Simulation summary

## SrHfNi₂Ga₂ (Imm2), pressurized to 0.5 GPa
AM05 results
density of states N(E) averaged over approximately EF ± 0.2 eV: 0.685 states/eV per atom

## GdPt₄In (F4̄3m), (001) in-plane biaxial strain of +1.5%, no out-of-plane cell relaxation
CHGNet 0.3.0 (machine-learned potential) results
elastic strain energy: 7.929 meV/atom
mean in-plane stress σ∥ (positive = tensile): 4.406 GPa

## BaAl₄ (I4/mmm)
RPBE results
lowest zone-center optical phonon frequency (negative if imaginary): 75.56 1/cm

## BaBiS₂Br (I4mm)
PBEsol results
ΔHf: -1.14 eV atom⁻¹

## 1T-SnSe2 (P-3m1)
PBE+D3(BJ) results
computed Eg (direct): 0.806 eV
measured: smallest direct gap = 1.97 eV (CdI2 type, single crystal, 77 K, allowed direct transitions, optical absorption edge)

## TaNbAl₆ (C2)
LDA results
remark: doubtful: it includes the strain energy of another functional's geometry
E − E(C2/m order, 50% unlike pairs): -0.068 meV/atom

## AlSb
r2SCAN results
mean atomic volume: 29.6 Å3/atom
measured: volume = 28.86 Å³/atom (diffraction)

## CuAu-ordered InGaSb₂
PET-OMAD-S (machine-learned potential) results
bulk modulus B0: 42 GPa

## In₄GaP₅ (Cm)
LDA results
hole conductivity effective mass (directional harmonic mean): 0.136 m_0

## Sb6Se2Te7 (C2/m)
r2SCAN+D3(BJ) results
ΔHf: -0.15 eV atom⁻¹

## AuGaSe₂ (P3̄m1)
r2SCAN results
density of states N(E) averaged over approximately EF ± 0.2 eV: 0.332 states/eV per atom
average band velocity magnitude at EF: 5.302 10⁵ m/s

## TiCrN₂ (P2/m)
MACE-MPA-0 (machine-learned potential) results
mean atomic volume: 8.9 Å3/atom

## Zr₂PtZn (P4mm)
LDA results
density of states N(E) averaged over approximately EF ± 0.2 eV: 0.628 states/eV per atom
average band velocity magnitude at EF: 4.072 10⁵ m/s

## PbGeO₃ (R32)
HSE06@PBE results
computed energy gap: 2.02 eV
measured: PbGeO3 (phase not stated): optical gap = 3.94 eV (powder, nanostructure, flower-like microstructures of nanorods 100-300 nm wide, optical absorption edge)

## Fe4Ni (C2/m), +1.5% biaxial strain in the (100) plane
PET-OMat-S (machine-learned potential) results
elastic strain energy: 3.271 meV/atom
mean in-plane stress σ∥ (positive = tensile): 2.973 GPa

## PtCoNi2Si4 (Pm), on the lattice of PtPdNi2Si4
PBE results
mean nearest-neighbour (NN) spacing: 2.353 Å
average of the 10 shortest interatomic distances from the Co site: 2.566 Å